Computed values

When Br3KNa [#167] is calculated with PBE, the volume per atom is 33.3 Å3/atom.

When ilmenite-type lithium niobate [#148] (at 8 GPa) is calculated with PET-OMAD-S (machine-learned potential), the volume per atom is 10.2 Å3/atom. In the lab, LiNbO3 (R-3) at ambient pressure shows a volume of 11.26 Å³/atom (diffraction).

When Cd4SeTe3 [Cm] is calculated with PET-OMat-S (machine-learned potential), the volume per atom is 34.7 Å3/atom.

When BiTl [#221] (at 1 GPa) is calculated with r2SCAN, the volume per atom is 30.2 Å3/atom.

When ordered In0.5GaAl0.5O3 [#8] (under uniaxial strain of +1% in the [010] direction) is calculated with PBEsol, the volume per atom is 11.1 Å3/atom.

When tin(IV) fluoride [#139] (at 2 GPa) is calculated with PET-MAD-S 1.6+D3(BJ) (machine-learned potential), the volume per atom is 12.4 Å3/atom. Experiment gives SnF4 (I4/mmm) at ambient pressure a volume of 13.01 Å³/atom (diffraction).

When La2TaNbO8 [C2] is calculated with MACE-MPA-0 (machine-learned potential), the volume per atom is 14.2 Å3/atom.

We ran LDA on BrIn2Ni3P [#160] ((0001)-plane biaxial strain: +2%) and found that its volume per atom is 16.2 Å3/atom.

When ordered AlSe0.75S0.25 [#156] is calculated with rev-vdW-DF2, the volume per atom is 24.4 Å3/atom.

We ran PBE on V5GaC2 [I4/mcm] and found that its volume per atom is 11.1 Å3/atom.

We ran PET-OMat-S (machine-learned potential) on C2HfSi [#156] and found that its volume per atom is 13.3 Å3/atom.

We ran PET-OMat-S (machine-learned potential) on Ru11Pt [Pmm2] and found that its volume per atom is 13.9 Å3/atom.

We ran TPSS on Au3In4Sn2 [#164] (ordered, space group P-3m1, 67% unlike pairs) and found that its volume per atom is 24.6 Å3/atom.

We ran PET-OMAD-S+D3(BJ) (machine-learned potential) on BaBi2Mg2 [#164] and found that its volume per atom is 31.7 Å3/atom. In the lab, it shows a volume of 33.63 Å³/atom (diffraction).

When PtSe6TiZr [#146] is calculated with rev-vdW-DF2, the volume per atom is 23.0 Å3/atom.

When AlB5In2N8 [#156] ((0001)-plane biaxial strain: +1%) is calculated with MACE-MPA-0 (machine-learned potential), the volume per atom is 8.7 Å3/atom.

When CoAgNi [P3m1] (-1.5% uniaxial strain along [0001]) is calculated with rev-vdW-DF2 (remark: doubtful), the volume per atom is 12.9 Å3/atom.

We ran PBEsol on ordered Ba0.5Sr0.5F2 [#129] and found that its volume per atom is 17.6 Å3/atom.

When fcc platinum is calculated with LDA, the volume per atom is 14.7 Å3/atom. In the lab, Pt (Fm-3m) shows a volume of 15.09 Å³/atom (diffraction).

When N3NbTi2 [#71] (under uniaxial strain of -1.5% in the [100] direction) is calculated with PBE, the volume per atom is 9.9 Å3/atom.

When Co8Sm3Sn4 [#186] is calculated with PBE, the volume per atom is 17.5 Å3/atom.

We ran SevenNet-l3i5+D3(BJ) (machine-learned potential) on ordered Ta0.5Nb0.5Sb [#44] (remark: doubtful: it relaxed to a cell whose proportions differ from the given one's by over 8%) and found that its volume per atom is 20.4 Å3/atom.

When As3GaIn2 [#119] ((001)-plane biaxial strain: -3%) is calculated with PBE+D3, the volume per atom is 26.6 Å3/atom.

When Cu6NiPt [#123] ((001)-plane biaxial strain: +1.5%) is calculated with PBE, the volume per atom is 12.4 Å3/atom.